Computed values

LDA gives a (110) slab of tetragonal Zr4Al [I4/m, #87] (14.9 Å film) a density of states within about 0.2 eV of the Fermi level of 1.385 states/eV per atom.
HSE06 gives a neutral V_Zn center (site 3 of 6) in monoclinic Zn6S3SeTe2 [Cm, #8] (24-atom cell) a computed widest gap near the Fermi level of 2.143 eV and a computed gap between filled and empty levels of 0.000 eV.
HSE06 gives monoclinic Ca4Ag3PdZn2 [C2, #5] a volume of 23.9 Å³/atom.
vdW-DF-C09 predicts that a (001) slab of tetragonal CrRh2 [I4/mmm, #139] (11.0 Å film) (remark: doubtful: it includes the strain energy of another functional's geometry) has a surface energy of 2.65 J/m2.
When Cs2SnBr4I2 (alloy, Fm-3m) is measured, the band gap is 1.63 eV (film, from diffuse reflectance spectra). HSE06 gives tetragonal Cs2SnBr4I2 [I4/mmm, #139] a computed smallest direct gap of 1.946 eV.
LDA gives a (010) slab of orthorhombic Ag2CrGaF8 [Cmmm, #65] (11.4 Å film) an electron affinity of 5.44 eV.
r2SCAN predicts that orthorhombic Ag3SeF2 [Immm, #71] has a density of states within about 0.4 eV of the Fermi level of 0.240 states/eV per atom.
r2SCAN+D3(BJ) predicts that a 2D form of hexagonal ordered GaTe0.5Se0.5 [P63mc, #186] (3 layers) has a cleavage energy of 0.27 J/m2.